C6I2F4 (P21/c): calculated and measured properties

Volume: calculated: HSE06+D3 18.69 Å³/atom; r²SCAN+D3(BJ) 17.62 Å³/atom; r²SCAN+rVV10 16.55 Å³/atom; PET-MAD-S 1.6+D3(BJ) (machine-learned potential) 17.75 Å³/atom; r²SCAN+D3(BJ)-ATM 17.75 Å³/atom; rVV10 17.2 Å³/atom; PET-OMat-S+D3(BJ) (machine-learned potential) 17.92 Å³/atom | measured: 17.39 Å³/atom (180 K, diffraction)